DFT results

Formula	Symmetry	Theory	Remark	Result	measured
Al$_{4}$Ga$_{2}$SbAs$_{5}$	R3	MACE-MPA-0 (machine-learned potential)	-	incompressibility 69 GPa	-
orthorhombic CuGeO3	Pmma	PBEsol+DMFT	not the ground state	calculated band gap 3.38 eV	band gap = 3.5 eV (orthorhombic chain germanate, optical absorption)
hcp Ni	P63/mmc	WC+SOC	-	DOS within ~0.2 eV of E$_{F}$ 1.974 states/eV per atom; maximum local spin moment 0.638 μB	Ni (Fm-3m): ordered moment = 0.6 μB (for Ni, reduced to saturation at 0 K)
LaCo$_{2}$Ga$_{5}$	Immm	DFT (PBEsol)	-	cell volume per atom 16.4 A^3/atom	-